Simulation summary

r2SCAN run on ZnSiPAs (I212121), Ge substituting for P, 1 in 8 finished: cell length a = 5.460 Å, cell length b = 5.526 Å, lattice constant c = 10.79 Å, mean distance between the dopant and its 4 nearest neighbours = 2.406 Å, lattice volume change on a per-atom basis = 0.963 %
PBEsol run on URhAl (P-62m) finished: cell length a = 6.709 Å, lattice constant c = 4.135 Å [measured: a = 6.97 Å (295 K)]
HSE06 run on Al4GaB7P12 (P3m1), far pair finished: cell length a = 6.889 Å, lattice constant c = 17.54 Å, d_min(Ga–Ga) = 5.859 Å
r2SCAN run on Nb₄W₃C₃N₄ (P3m1), Zr(W) defect (site 3 of 3), 16.7% Zr-doped finished: cell length a = 2.959 Å, lattice constant c = 20.09 Å, mean distance between the dopant and its 6 nearest neighbours = 2.306 Å, lattice volume change on a per-atom basis = 1.520 %